{"compound": "tetradymite-type Bi2Te2Se", "system": "uniaxially strained by +1.5% along [11-20]", "experiment": "unstrained Bi2Te2Se (kawazulite, rhombohedral tetradymite-type, R-3m): band gap = 0.28 eV (295 K, infrared transmission)", "method": "TM", "computed minimum vertical band gap [eV]": 0.290}
{"compound": "ordered TiV2Mo0.5W0.5Si2", "space_group": "Cm", "method": "DFT-HSE06", "density of states within about 0.4 eV of the Fermi energy [states/eV per atom]": 0.467}
{"compound": "VZrRuN2", "space_group": "R3m", "system": "lattice fixed to that of RuZrNbN2", "method": "DFT (LDA)", "computed energy band gap [eV]": 0.0}
{"compound": "C2H3N (methyl cyanide)", "space_group": "P21/c", "system": "3 GPa", "method": "r²SCAN+D3(BJ)-ATM", "conduction-band effective mass [m_e]": 1.51}
{"compound": "AgRaSF", "space_group": "P4/nmm", "system": "uniaxially strained by +1.5% along [001]", "method": "DFT-HSE06", "volume per atom [Å³/atom]": 23}
{"compound": "TiCu2F6", "space_group": "P-31m", "method": "DFT-HSE06", "computed minimum vertical band gap [eV]": 2.014}
{"compound": "AgZrHf", "space_group": "P4/nmm", "method": "DFT-r2SCAN", "density of states within about 0.2 eV of the Fermi energy [states/eV per atom]": 0.478, "modulus of rigidity (Hill average) [GPa]": 47.79, "E_VRH [GPa]": 125.9, "C11 [GPa]": 178.1, "C12 [GPa]": 66.81, "C13 [GPa]": 98.51}
{"compound": "Hf3Te", "space_group": "I-4", "method": "DFT-HSE06", "volume per atom [Å³/atom]": 22}
{"compound": "Li6AsBi", "space_group": "P-6m2", "method": "DFT-PBEsol", "remark": "without LO-TO splitting", "highest optical phonon frequency at Γ [cm^-1]": 459}
{"compound": "NiSi2", "space_group": "Fm-3m", "system": "-0.75% biaxial strain in the (001) plane", "method": "WC", "remark": "without LO-TO splitting", "highest optical phonon frequency at Γ [cm^-1]": 342}
{"compound": "SrNi2Ga2", "space_group": "P4/nmm", "method": "DFT-HSE06", "computed energy band gap [eV]": 0.0}
{"compound": "Mo3Al", "space_group": "Fm-3m", "method": "PET-OMat-S (machine-learned potential)", "remark": "without LO-TO splitting", "highest optical phonon frequency at Γ [cm^-1]": 320}